First-principles data

Compound & Symmetry & System & experiment & Method & Remark & Result \\
\hline
Ag$_{2}$AlBS$_{4}$ & No. 82 & - & - & r2SCAN+rVV10 & - & bulk modulus 86 GPa \\
NiCeTeO₆(110) surface & P4₂nm & - & - & r2SCAN+U & - & ionization potential 6.78 eV \\
Cr2UO6 & P-31m & - & - & r2SCAN+U & - & formation energy -2.83 eV/atom \\
dysprosium iron telluride Dy$_{6}$FeTe$_{2}$ & No. 189 & - & volume 26.18 Å³/atom (diffraction) & r2SCAN+rVV10 & - & volume 26.2 Å³/atom \\
Ge2Se3 & R-3m & - & - & vdW-DF-cx & - & magnetic moment 0.00 μB/atom \\
chalcopyrite BeGeP$_{2}$ & - & - & - & r2SCAN+rVV10 & - & lattice thermal conductivity in its best direction at 300 K by the Boltzmann equation in r2SCAN 69.01 W/(m K) \\
Sc$_{2}$Zr$_{2}$Co$_{2}$In$_{5}$ intermetallic & No. 10 & (1 0 $\bar{1}$) slab & - & r²SCAN & - & work function 4.44 eV \\
shandite-type Co$_{3}$Sn$_{2}$S$_{2}$ & - & - & - & r2SCAN, from the Fermi surface & - & mean plasma frequency 1.32 eV \\
Nb$_{4}$Pd$_{5}$ intermetallic & No. 139 & - & - & r²SCAN & - & volume 16.1 Å³/atom \\
chalcopyrite zinc silicon arsenide & No. 122 & - & thermal conductivity 14 W/(m K) (300 K) & Boltzmann equation in r2SCAN+rVV10 & - & share of the lattice thermal conductivity that is tunnelling between modes at 300 K by the Boltzmann equation in r2SCAN 0.71 %; ratio of the best direction's lattice thermal conductivity to the worst's at 300 K by the Boltzmann equation in r2SCAN 1.12; lattice thermal conductivity in its worst direction at 300 K by the Boltzmann equation in r2SCAN 21.09 W/(m K); mean width of the phonons, as a share of their frequency, at 300 K by the Boltzmann equation in r2SCAN 0.44 %; mean lattice thermal conductivity in r2SCAN with dispersion forces at 300 K 22.75 W/(m K) \\
bismuth ruthenium oxide Bi$_{2}$RuO$_{6}$ & No. 136 & - & - & r²SCAN & - & largest atomic moment 1.20 μB; magnetisation 0.00 T; size of the spin polarisation at Fermi level 0.00 %; lead of parallel spins over the best other order -14 meV per magnetic atom \\
Lu$_{2}$Au$_{2}$In intermetallic & No. 127 & - & - & r²SCAN & - & volume 22.1 Å³/atom \\
Ti4Co3 & R-3 & (14-50) surface & - & r²SCAN & - & work function 4.16 eV \\
La2SeCl2 & R-3m & - & - & r2SCAN+D4 & - & shear modulus 12 GPa; Young's modulus 31 GPa \\
MgAg$_{6}$Sn intermetallic & No. 187 & - & - & r2SCAN+rVV10 & - & formation energy -0.04 eV/atom \\
silver zinc gallium selenide AgZn$_{2}$GaSe$_{4}$ & No. 121 & - & - & DD-RSH-CAM with spin-orbit coupling & - & calculated excess of the least direct gap over the band gap by DD-RSH-CAM 0.00 eV \\
PbAu3O6 & C2/m & - & - & r²SCAN & - & volume 14.7 Å³/atom \\
Zr$_{5}$Al$_{3}$ intermetallic & No. 140 & (4 1 1) slab & - & r²SCAN & - & surface energy 1.81 J/m2 \\
Li2Ti6O13 & C2/m & - & band gap 3.52 eV (powder) & r2SCANh & - & calculated band gap 4.35 eV \\
yttrium vanadium oxide Y$_{3}$VO$_{6}$ & No. 148 & - & - & r2SCAN+U & without scattering by spins & lattice thermal conductivity along a at 300 K by the Boltzmann equation in r2SCAN+U 4.58 W/(m K); lattice thermal conductivity along b at 300 K by the Boltzmann equation in r2SCAN+U 4.58 W/(m K); lattice thermal conductivity along c at 300 K by the Boltzmann equation in r2SCAN+U 4.34 W/(m K); lattice thermal conductivity in its best direction at 300 K by the Boltzmann equation in r2SCAN+U 4.58 W/(m K); mean lattice thermal conductivity with one isotope of each element at 300 K by the Boltzmann equation in r2SCAN+U 4.50 W/(m K) \\
B1 yttrium nitride & - & - & smallest direct gap 1.45 eV (powder, optical absorption edge), band gap 1.5 eV & HSE & - & calculated least direct gap 1.56 eV; calculated band gap with spin-orbit coupling 1.07 eV \\
yttrium germanide Y$_{2}$Ge & No. 189 & (21$\bar{3}$0) slab & - & r2SCAN+rVV10 & - & surface energy 1.33 J/m2 \\
yttrium nickel germanide Y$_{3}$NiGe$_{2}$ & No. 62 & (1 0 1) slab, no spin & - & GGA-PBEsol & - & surface energy 1.12 J/m2 \\
Cu4FeGe2S7 & C2 & - & - & Boltzmann equation in r2SCAN & without scattering by spins & ratio of the best direction's lattice thermal conductivity to the worst's at 300 K by the Boltzmann equation in r2SCAN 1.09; lattice thermal conductivity in its worst direction at 300 K by the Boltzmann equation in r2SCAN 6.92 W/(m K); mean lattice thermal conductivity in r2SCAN at 300 K 7.16 W/(m K) \\
B2 cadmium oxide & - & - & - & r2SCAN, with independent particles & - & film's extinction coefficient k at 365 nm 0.80; film's refractive index n at 365 nm 2.43 \\
Cu3GaTe4 & Pmn21 & - & - & r2SCAN+rVV10 & without scattering by electrons; metallic, and in good metals electrons carry most of the heat; the lattice part leaves out scattering by electrons, so may be too high & lattice thermal conductivity along a at 300 K by the Boltzmann equation in r2SCAN 8.30 W/(m K); lattice thermal conductivity along b at 300 K by the Boltzmann equation in r2SCAN 8.66 W/(m K); lattice thermal conductivity along c at 300 K by the Boltzmann equation in r2SCAN 11.80 W/(m K); mean lattice thermal conductivity with one isotope of each element at 300 K by the Boltzmann equation in r2SCAN 9.77 W/(m K); lattice thermal conductivity in its best direction at 300 K by the Boltzmann equation in r2SCAN 11.80 W/(m K) \\
silver cadmium aluminum selenide AgCd$_{2}$AlSe$_{4}$ & No. 121 & - & - & r²SCAN & - & lattice thermal conductivity along a at 300 K by the Boltzmann equation in r2SCAN 1.90 W/(m K); lattice thermal conductivity along b at 300 K by the Boltzmann equation in r2SCAN 1.90 W/(m K); lattice thermal conductivity along c at 300 K by the Boltzmann equation in r2SCAN 1.95 W/(m K); free path beyond which half of the heat is carried at 300 K by the Boltzmann equation in r2SCAN 120.1 nm; mean lattice thermal conductivity with one isotope of each element at 300 K by the Boltzmann equation in r2SCAN 1.93 W/(m K); share of the heat-carrying phonons' scattering that is by four-phonon collisions at 300 K by the Boltzmann equation in r2SCAN 29.8 % \\
scandium indium selenide ScInSe$_{3}$ & No. 36 & (0 1 0) slab & - & r2SCAN+rVV10 & - & ionization potential 6.51 eV \\
Li$_{4}$FeSbTe$_{2}$O$_{12}$ & No. 1 & - & - & r²SCAN & - & largest atomic moment 3.87 μB; magnetisation 0.00 T; lead of parallel spins over the best other order -21 meV per magnetic atom \\
CsCl-type LaCd & - & - & - & r²SCAN & - & density 6.88 g/cm³; energy above competing phases -27 meV/atom; cohesive energy 2.88 eV/atom; states at Fermi level 0.99 per eV per atom \\
PdGeSe & No. 198 & - & - & r2SCAN+rVV10 & - & formation energy -0.42 eV/atom \\
KNb6Se8 & P-6 & - & - & phonons alone in r2SCAN, at 300 K & - & mean free path of electrons at 300 K in r2SCAN 2.3 nm \\